Calculated properties

| Formula | Space group | Case | Method | Remark | Result | experiment |
|---|---|---|---|---|---|---|
| W2Co3Al | Cmmm | - | DFT (r2SCAN) | - | density of states within about 0.2 eV of the Fermi level 0.634 states/eV per atom | - |
| In3Al2P4Sb | Imm2 | on the lattice of In3Al2As4Sb | DFT (r2SCAN) | - | calculated band gap 0.52 eV | - |
| Cd4SnS5 | I4/mmm | - | DFT (r2SCAN) | - | energy of formation -0.67 eV/atom | - |
| Be2SnGeAs4 | I-4 | - | DFT (PBEsol) | - | bulk modulus 71 GPa | - |
| LiZrPdGa | F-43m | - | WC | - | hole mass (harmonic mean over directions) 0.723 m_e | - |
| Ta2Hf2GeSi | P4mm | - | DFT (PBEsol) | - | energy of formation -0.29 eV/atom | - |
| MgY2Ag | P4/mmm | - | DFT (PBEsol) | - | lowest optical phonon at the zone centre (negative if imaginary) 91.70 cm⁻¹ | - |
| tetragonal diiron boride | - | - | hybrid DFT (HSE06) | - | density of states within about 0.4 eV of the Fermi level 0.310 states/eV per atom; spin polarisation near the Fermi level -21.07 %; largest spin moment on one atom 2.940 μB | ordered moment 1.9 μB (tetragonal CuAl2-type, for Fe) |
| Cu2InGaSe2S2 | Fmm2 | - | PBEsol+D3(BJ) | doubtful: it includes the strain energy of another functional's geometry | energy of formation -0.48 eV/atom | - |
| LaNiAl4Ge2 | R-3m | +2% biaxial strain in the (0001) plane | DFT (r2SCAN) | - | lowest optical phonon at the zone centre (negative if imaginary) 77.17 cm⁻¹ | - |
| Al4TeSeS2 | R3m | - | rVV10 | - | lowest optical phonon at the zone centre (negative if imaginary) 21.76 cm⁻¹ | - |
| SrIrZn | P-6m2 | - | mBEEF | - | density of states within about 0.2 eV of the Fermi level 0.341 states/eV per atom; mean Fermi velocity 6.837 10⁵ m/s | - |
| C5H3ClN2O2 | P1 | - | rVV10 | without LO-TO splitting | top optical phonon 3133 cm-1 | - |
| InVO4 | Cmcm | -0.8% uniaxial strain along [100] | DFT (r2SCAN) | without LO-TO splitting | top optical phonon 943 cm-1 | unstrained InVO4 (Cmcm): highest zone-centre phonon 918 cm⁻¹ (Raman) |
| lanthanum silver oxysulfide (LaAgOS) | P4/nmm | - | DFT (r2SCAN) | - | density 6.518 g/cm³; mean distance to the nearest neighbour 2.528 Å; lattice constant a 4.066 Å; lattice constant c 9.086 Å; mean distance from the Ag site to its 4 nearest neighbours 2.679 Å | density 6.3 g/cm³ (directly measured, not from X-ray cell, measured density), a = 4.05, c = 9.039 Å (single crystal, single-crystal X-ray diffraction) |
| stannite Cu2HgGeTe4 | I-42m | - | DFT (PBEsol) | - | bulk modulus 54 GPa | - |
| Mg2HgZn2Se5 | R3m | - | r2SCAN+SOC | - | calculated band gap 0.94 eV | - |
| PbAgO2 | P4/mmm | - | MACE-MPA-0 (machine-learned potential) | - | lowest optical phonon at the zone centre (negative if imaginary) -139.7 cm⁻¹ | - |
| Cd3Zn5S5Se3 | P3m1 | - | DFT (PBEsol) | - | bulk modulus 66 GPa | - |
| Ga2Al2N3P | Cmm2 | - | hybrid DFT (HSE06) | - | calculated smallest direct gap 0.930 eV | - |
| InGa2AsNSb | P1 | - | SevenNet-l3i5 (machine-learned potential) | - | energy of formation -0.03 eV/atom | - |
| potassium dichloroiodate (KICl2) | R-3m | - | DFT (LDA) | - | bulk modulus 18 GPa | - |
| niobium dioxide (NbO2) | R3m | - | rVV10 | - | density of states within about 0.2 eV of the Fermi level 0.824 states/eV per atom; mean Fermi velocity 2.096 10⁵ m/s | - |
| AlB2-type MnB2 | P6/mmm | -0.75% uniaxial strain along [1-100] | DFT (r2SCAN) | - | volume 7.8 Å³/atom | unstrained MnB2 (P6/mmm): volume 7.93 Å³/atom (diffraction) |